Simulation summary

When NbReO6 [I4mm, No. 107] (gap: HSE06, wavelength: 589, thickness: 500) is calculated with r2SCAN with independent particles and HSE06's gap, where absorption reaches 1 per μm (remark: 1.09 eV above the gap), the photon energy at which absorption reaches 1 per μm is 2.55 eV. We ran r2SCAN meta-GGA on Na2BH4 [P3m1, No. 156] and found that its theoretical band gap is 0.00 eV. We ran r2SCAN+rVV10 on Tl2MoO4 [C2] and found that its formation energy is -1.68 eV/atom. We ran r2SCAN meta-GGA on BiO(IO3) [P21, No. 4] and found that its magnetic moment is 0.00 μB/atom. We ran DFT (PBEsol) on SrPtBe2Si [I4mm, No. 107] and found that its formation energy is -0.43 eV/atom. We ran r2SCAN meta-GGA on MgMoN2 [P63/mmc] and found that its density is 6.38 g/cm³, its energy above competing phases is -217 meV/atom and its cohesive energy is 5.30 eV/atom. We ran r2SCAN meta-GGA on BeF6 [I4/mmm] and found that its theoretical band gap is 1.72 eV. We ran PBEsol, with HSE06's band energies on 2H β-GaSe (carriers: electrons) and found that its acoustic phonons' share of the electrons' resistance, to the nearest 5% is 10 % and its electrons' density-of-states mass on HSE06's bands is 0.19 mₑ. When Mo2PoO8 [P3m1] is calculated with r2SCAN+D4, the volume is 14.4 Å³/atom. We ran r2SCAN meta-GGA on CsRb2AlF6 [P4/nmm, No. 129] and found that its volume is 17.9 Å³/atom. We ran r2SCAN meta-GGA on SrBi6Te [P4/mmm, No. 123] and found that its width of the clear window above the lowest plasmon is 0.00 eV, its width of the hyperbolic range of photon energy is 0.00 eV, its chroma C* is 4, its lightness L* is 96, its redness a* is -2 and its yellowness b* is 4. We ran r2SCAN meta-GGA on Li2YbTl [Fm-3m] and found that its density is 7.81 g/cm³, its cohesive energy is 2.09 eV/atom and its states at Fermi level is 1.236 per eV per atom. When NaInBr2 [P4/mmm, No. 123] is calculated with r2SCAN+rVV10, the Fröhlich coupling α of the electrons is 2.04, the binding of the electrons' large polaron is 37.1 meV, the Fröhlich coupling α of the holes is 1.69, the binding of the holes' large polaron is 30.6 meV, the mean energy of the longitudinal polar phonons is 18 meV and the static permittivity behind the polarons is 18.7. We ran r2SCAN meta-GGA on AlNbO3 [P-6m2] and found that its volume is 10.2 Å³/atom. When Tc2O7 [Pbca, No. 61] is calculated with r2SCAN+rVV10 with independent particles and HSE06's gap, where absorption reaches 1 per μm, the photon energy at which absorption reaches 1 per μm is 4.00 eV. When La2CdH2 [I4/mmm, No. 139] is calculated with rev-vdW-DF2, the volume is 20.9 Å³/atom. When Li2GeO3 [C2/c, No. 15] is calculated with PBE0, the theoretical band gap is 7.29 eV. Experiment gives Li2GeO3 (phase not stated) an optical gap of 6.0 eV (approximate value, photoluminescence). When PbTe [P63/mmc, No. 194] (temperature: 600, bands: hse06, doping: 20) is calculated with Boltzmann transport with scattering in proportion to the density of states (r2SCAN's bands fitted to HSE06's, with spin-orbit coupling), the Seebeck coefficient with 10²⁰ electrons per cm³ at 600 K, with scattering in proportion to the density of states is -38 μV/K and the Seebeck coefficient with 10²⁰ holes per cm³ at 600 K, with scattering in proportion to the density of states is 56 μV/K. We ran DFT (PBEsol) on CaIrSb [F-43m, No. 216] and found that its formation energy is -0.40 eV/atom. We ran r2SCAN meta-GGA on SrGa2Sb2O7 [R32, No. 155] and found that its volume is 16.9 Å³/atom. When rhombohedral BaTiO3 is calculated with r2SCAN meta-GGA, the highest vibration at Γ, without the longitudinal shift is 541 cm⁻¹, the strongest Raman line between 120 and 400 cm⁻¹ is 303 cm⁻¹, the scattering efficiency of the strongest Raman line between 120 and 400 cm⁻¹ is 2409.7 10⁻⁹ per cm and steradian, the scattering efficiency of all the Raman lines between 120 and 400 cm⁻¹, longitudinal ones aside is 4580.8 10⁻⁹ per cm and steradian and the share of the strongest Raman line between 120 and 400 cm⁻¹ in the area of all above 50 cm⁻¹, longitudinal ones aside is 41 %. In the lab, BaTiO3 (R3m) shows a highest zone-centre phonon of 522 cm⁻¹ (single crystal, Raman scattering). When Li2PdTl [F-43m, No. 216] is calculated with r2SCAN meta-GGA, the volume is 16.6 Å³/atom. We ran r2SCAN, of the electrons alone, at long wavelengths on NaCdF3 [Pnma, No. 62] and found that its refractive index is 1.493 and its birefringence is 0.005. When Ag3TaTe4 [P-43m] is calculated with HSE06 hybrid DFT, the formation energy is -0.34 eV/atom.